{"formula": "Li4SbO5", "sg": "P-1, no. 2", "xc": "a learned potential, on a structure that the potential relaxed and DFT didn't", "volume after relaxation with a machine-learning interatomic potential instead of DFT [Å³ per atom]": 9.81, "MLFF formation energy E_form of the MLFF-optimised structure without DFT re-optimisation [eV/atom]": -1.969, "machine-learned force field energy above the hull of competing phases (MLFF-optimised geometry, not optimised by DFT) [meV atom⁻¹]": 62}
{"formula": "Bi2S11", "sg": "Pmn21, no. 31", "xc": "DFT (r2SCAN)", "O2 uptake by weight in the first reaction step [%]": 24.9}
{"formula": "Tb7OsPt", "sg": "Cc", "xc": "DFT (r2SCAN)", "remark": "4f moments left out", "magnetic moment per atom [μB/atom]": 0.12}
{"formula": "Cs2AlH2(BH4)", "sg": "Cmcm", "case": "gap: HSE06, wavelength: 589, thickness: 500", "xc": "an independent-particle absorption spectrum (r2SCAN, shifted to HSE06's gap)", "calculated absorption onset relative to the band gap [eV]": 0.00, "variation of the optical absorption onset with polarisation [eV]": 2.26, "linear absorption coefficient at a wavelength of 589 nm [per μm]": 7.03, "maximum theoretical power conversion efficiency (PCE) of a solar absorber layer 500 nm thick [%]": 33.3, "optical constant n at 589 nm": 1.79, "birefringence value (Δn) at λ = 589 nm": 0.076}
{"formula": "SbOCl3", "sg": "P-1, no. 2", "xc": "r2SCAN+D4", "cell volume per atom [Å³ per atom]": 24.0}
{"formula": "BaTeO3", "sg": "P21/m, no. 11", "xc": "r2SCAN+rVV10", "modulus of rigidity (G) [GPa]": 26, "modulus of elasticity [GPa]": 67}
{"formula": "KCu2F6", "sg": "Ima2, no. 46", "xc": "r2SCAN+rVV10", "transport spin polarization for the optimal current direction [%]": 0.0, "largest altermagnetic splitting between spin-up and spin-down bands [eV]": 0.00, "mean altermagnetic band splitting [eV]": 0.000}
{"formula": "LaRh4In4", "sg": "P4/nmm", "xc": "DFT (r2SCAN)", "density [g cm⁻³]": 9.53, "DOS at E_F [per eV per atom]": 0.42}
{"formula": "KNbS2", "sg": "P63/mmc", "xc": "HSEsol", "calculated minimum direct band gap [eV]": 1.62, "density [g cm⁻³]": 4.23, "decomposition energy (negative if stable) [meV atom⁻¹]": -16}
{"formula": "Y2Se2S", "sg": "Pmmm", "xc": "hybrid DFT (HSE06)", "calculated band gap [eV]": 2.33}
{"formula": "GdW3(CN)N4", "sg": "Cm, no. 8", "xc": "DFT (r2SCAN)", "ΔH_f [eV/atom]": -0.49}
{"formula": "BaSiP2", "sg": "C2/c, no. 15", "xc": "r2SCAN+rVV10", "ΔH_f [eV/atom]": -0.84}
{"formula": "BeSiP", "sg": "R-3m, no. 166", "xc": "DFT (r2SCAN)", "magnetic moment per atom [μB/atom]": 0.00}
{"formula": "SrReF6", "sg": "Fm-3m, no. 225", "xc": "DFT (r2SCAN)", "transport spin polarization for the optimal current direction [%]": 0.0, "largest altermagnetic splitting between spin-up and spin-down bands [eV]": 0.00, "mean altermagnetic band splitting [eV]": 0.000}
{"formula": "CsKAs2O6", "sg": "P21, no. 4", "xc": "DD-r2SCANH with spin-orbit coupling", "calculated band gap [eV]": 8.08}
{"formula": "Mn5Ti3O12", "sg": "P1, no. 1", "xc": "r2SCAN+U", "largest site-resolved magnetic moment [μ_B]": 4.15, "net magnetization [T]": 0.00, "energetic preference for ferromagnetism over the lowest-lying alternative ordering [meV per magnetic atom]": -18}
{"formula": "WO3", "sg": "Fd-3m, no. 227", "xc": "DFT (r2SCAN)", "calculated minimum direct band gap [eV]": 3.35, "measured": "WO3 (P21/c): smallest direct gap = 3.5 eV (direct optical gap, photoelectrochemical)"}
{"formula": "Li2OsTaO6", "sg": "R3, no. 146", "xc": "DFT (r2SCAN)", "ΔH_f [eV/atom]": -2.20}
{"formula": "Sm2Th3O9", "sg": "I-4m2, no. 119", "xc": "hybrid DFT (HSE06)", "remark": "4f levels left out", "calculated band gap [eV]": 4.19}
{"formula": "low-temperature phase MnBi", "sg": "P63/mmc", "case": "transition: Curie", "xc": "PBE force theorem", "Weiss constant θ from force-theorem J_ij [K]": 684, "energy width of the spin-wave dispersion within the force-theorem approach [meV]": 122, "spin-wave stiffness constant (magnetic force theorem) [meV Å²]": 573}
{"formula": "Ti2FeIrSb2", "sg": "R3m, no. 160", "xc": "DFT (r2SCAN)", "ΔH_f [eV/atom]": -0.62}
{"formula": "NiCr2O4", "sg": "I41/amd, no. 141", "xc": "PBE+U", "magnetic moment per atom [μB/atom]": 0.57, "measured": "saturation moment per atom = 0.04286 μB (distorted spinel, powder, magnetization)"}
{"formula": "Ba3MnGe", "sg": "P4/nmm, no. 129", "xc": "DFT (r2SCAN)", "cell volume per atom [Å³ per atom]": 44.9}
{"formula": "NaCuTe", "sg": "P-43m, no. 215", "xc": "DFT (r2SCAN)", "ΔH_f [eV/atom]": -0.38}
{"formula": "YZrSb", "sg": "I4/mmm, no. 139", "xc": "DFT (r2SCAN)", "density [g cm⁻³]": 6.57, "decomposition energy (negative if stable) [meV atom⁻¹]": 15, "cohesion energy [eV/atom]": 5.06, "DOS at E_F [per eV per atom]": 0.92}
{"formula": "Tl2O2F", "sg": "C2/m, no. 12", "xc": "r2SCAN+rVV10", "cell volume per atom [Å³ per atom]": 19.7}
{"formula": "KAg2BS3", "sg": "P2/c, no. 13", "xc": "r2SCAN+rVV10", "ΔH_f [eV/atom]": -0.59}
{"formula": "BaLaCo4P4", "sg": "P4/mmm, no. 123", "xc": "DFT (r2SCAN)", "remark": "the magnetic order is undecided", "largest site-resolved magnetic moment [μ_B]": 0.69, "net magnetization [T]": 0.00, "absolute DOS spin polarization at E_F [%]": 0.0, "energetic preference for ferromagnetism over the lowest-lying alternative ordering [meV per magnetic atom]": -1}
{"formula": "HgAu2S4", "sg": "P-1, no. 2", "xc": "r2SCAN+rVV10", "density [g cm⁻³]": 7.60, "decomposition energy (negative if stable) [meV atom⁻¹]": 99, "cohesion energy [eV/atom]": 2.97}
{"formula": "Cr2SeS2", "sg": "C2/m", "xc": "DFT (r2SCAN)", "largest site-resolved magnetic moment [μ_B]": 2.92, "net magnetization [T]": 0.00, "absolute DOS spin polarization at E_F [%]": 0.0, "energetic preference for ferromagnetism over the lowest-lying alternative ordering [meV per magnetic atom]": -8}
{"formula": "C15 CeNi2", "xc": "DFT (r2SCAN)", "density [g cm⁻³]": 9.46, "decomposition energy (negative if stable) [meV atom⁻¹]": 35, "cohesion energy [eV/atom]": 4.74, "DOS at E_F [per eV per atom]": 1.44}
{"formula": "NbNiAs2", "sg": "Pnma, no. 62", "xc": "DFT (r2SCAN)", "dissimilarity of the filled nickel d states to those of palladium [eV]": 0.31}